Calculated properties

Q: What does HSE06@PBE give for tetragonal spinel NbZnLiO4?
A: The theoretical width of the largest electronic gap close to EF is 4.934 eV and the theoretical ε(lowest unoccupied) − ε(highest occupied) is 4.934 eV.

As measured, undoped PdP2 (C2/c) has a band gap of 0.65 eV.
Q: What does PBEsol give for Si_P in PdP2 (space group C2/c) (4.17% Si-doped)?
A: The theoretical width of the largest electronic gap close to EF is 0.271 eV and the theoretical ε(lowest unoccupied) − ε(highest occupied) is 0.000 eV.

Task: estimate the WC result for neutral V_O in spinel In2MgO4 (periodic cell with 28 atoms).
Answer: theoretical width of the largest electronic gap close to EF 0.885 eV and theoretical ε(lowest unoccupied) − ε(highest occupied) 0.885 eV

As measured, GaAs (F-43m) has a band gap of 1.43 eV (sphalerite, at Γ).
Task: estimate the PBEsol+D3(BJ) result for zinc-blende GaAs.
Answer: theoretical width of the largest electronic gap close to EF 0.219 eV and theoretical ε(lowest unoccupied) − ε(highest occupied) 0.219 eV

When undoped Si3N4 (P31c) is measured, the optical gap is 5.6 eV (powder, diffuse reflectance edge).
Task: estimate the HSE06@PBE result for Bi substituting for Si (site 1 of 2) in alpha-Si3N4 (space group P31c) (1 in 12).
Answer: theoretical width of the largest electronic gap close to EF 2.012 eV, theoretical ε(lowest unoccupied) − ε(highest occupied) 1.190 eV, net spin magnetisation per cell 1 Bohr magnetons and maximum atom-resolved spin moment 0.150 Bohr magnetons

Task: estimate the PBE result for Al_Si (site 2 of 3) in Ge7Si3 (space group Cm) (1 out of 9).
Answer: theoretical width of the largest electronic gap close to EF 0.237 eV and theoretical ε(lowest unoccupied) − ε(highest occupied) 0.000 eV

Q: What does HSE06 give for Ga3InTeSe3 (space group P3m1) (at a (0001) biaxial strain of -0.75%, indices referred to the ordered structure's axes)?
A: The theoretical width of the largest electronic gap close to EF is 1.276 eV and the theoretical ε(lowest unoccupied) − ε(highest occupied) is 1.276 eV.

Q: What does PBE+D3 give for LaGaTe3 (space group P3m1)?
A: The theoretical width of the largest electronic gap close to EF is 0.317 eV and the theoretical ε(lowest unoccupied) − ε(highest occupied) is 0.317 eV.

When undoped SiO2 (amorphous) is measured, the band gap is 8.8 eV (photoconductivity threshold taken as the gap).
Q: What does LDA give for N substituting for O in SiO2 (space group I41/amd) (25% N)?
A: The theoretical width of the largest electronic gap close to EF is 4.516 eV and the theoretical ε(lowest unoccupied) − ε(highest occupied) is 0.000 eV.

Q: What does HSE06 give for molybdenite (MoS2) (space group P6_3/mmc)?
A: The theoretical width of the largest electronic gap close to EF is 1.511 eV and the theoretical ε(lowest unoccupied) − ε(highest occupied) is 1.511 eV.

In the lab, undoped Ga2PAs (alloy, F-43m) shows a band gap of 2.0 eV (300 K).
Task: estimate the LDA result for Si_As (site 1 of 3) in Ga2PAs (space group Pm) (1 out of 6).
Answer: theoretical width of the largest electronic gap close to EF 0.748 eV and theoretical ε(lowest unoccupied) − ε(highest occupied) 0.000 eV

Task: estimate the PBE+D3(BJ) result for neutral N_Br in HfNBr (space group Pmmn) (periodic cell with 24 atoms).
Answer: theoretical width of the largest electronic gap close to EF 1.455 eV and theoretical ε(lowest unoccupied) − ε(highest occupied) 0.198 eV

In experiments on MgZn2O3 (alloy, P63mc), the band gap is 3.99 eV (film, optical transmission).
Task: estimate the HSEsol result for MgZn2O3 (space group P3m1).
Answer: theoretical width of the largest electronic gap close to EF 2.743 eV and theoretical ε(lowest unoccupied) − ε(highest occupied) 2.743 eV

Q: What does LDA give for Cl_S in Be3CS (space group P3m1) (doped with 16.7% chlorine, biaxially strained by -1.2% in the ordered crystal's own (0001) plane)?
A: The theoretical width of the largest electronic gap close to EF is 1.029 eV and the theoretical ε(lowest unoccupied) − ε(highest occupied) is 0.000 eV.

Q: What does LDA give for Hg_Cd in Zn2CdMgS4 (space group P3m1) (1 out of 4)?
A: The theoretical width of the largest electronic gap close to EF is 1.264 eV and the theoretical ε(lowest unoccupied) − ε(highest occupied) is 1.264 eV.

Q: What does rVV10 give for Cd substituting for In in InAl2P3 (space group P3m1) (1 in 4)?
A: The theoretical width of the largest electronic gap close to EF is 1.166 eV and the theoretical ε(lowest unoccupied) − ε(highest occupied) is 0.000 eV.

Q: What does PBE0@PBE give for neutral Hf_Zr in HfZrO4 (space group P-4m2) (periodic cell with 48 atoms)?
A: The theoretical width of the largest electronic gap close to EF is 7.013 eV and the theoretical ε(lowest unoccupied) − ε(highest occupied) is 7.013 eV.

Task: estimate the vdW-DF-cx result for Mo2W2S3Te5 (space group Pm).
Answer: theoretical width of the largest electronic gap close to EF 0.282 eV and theoretical ε(lowest unoccupied) − ε(highest occupied) 0.282 eV

Q: What does PBE give for Cl_Se in Pb4S3Se (space group I4/mmm) (1 out of 4)?
A: The theoretical width of the largest electronic gap close to EF is 0.290 eV and the theoretical ε(lowest unoccupied) − ε(highest occupied) is 0.000 eV.

Q: What does AM05 give for AlGaN2 (space group P3m1)?
A: The theoretical width of the largest electronic gap close to EF is 2.713 eV and the theoretical ε(lowest unoccupied) − ε(highest occupied) is 2.713 eV.

In the lab, undoped MoWS4 (alloy, P63/mmc) shows a band gap of 1.4 eV (photoluminescence at ambient conditions).
Q: What does LDA give for Se_S (next to 3 W) in MoWS4 (space group P-6m2) (1 out of 16)?
A: The theoretical width of the largest electronic gap close to EF is 0.724 eV and the theoretical ε(lowest unoccupied) − ε(highest occupied) is 0.724 eV.

In the lab, MoSSe (P3m1) shows an optical gap of 1.68 eV (film, 1 layer, photoluminescence).
Task: estimate the HSE06 result for As substituting for Se in MoSSe (space group P-6m2) (1 in 8).
Answer: theoretical width of the largest electronic gap close to EF 0.491 eV and theoretical ε(lowest unoccupied) − ε(highest occupied) 0.000 eV

Task: estimate the HSE06 result for Al2PSb (space group P-4m2).
Answer: theoretical width of the largest electronic gap close to EF 1.278 eV and theoretical ε(lowest unoccupied) − ε(highest occupied) 1.278 eV

Task: estimate the r2SCAN+D3(BJ) result for Ga8Te4Se3S (space group P3m1).
Answer: theoretical width of the largest electronic gap close to EF 0.576 eV and theoretical ε(lowest unoccupied) − ε(highest occupied) 0.576 eV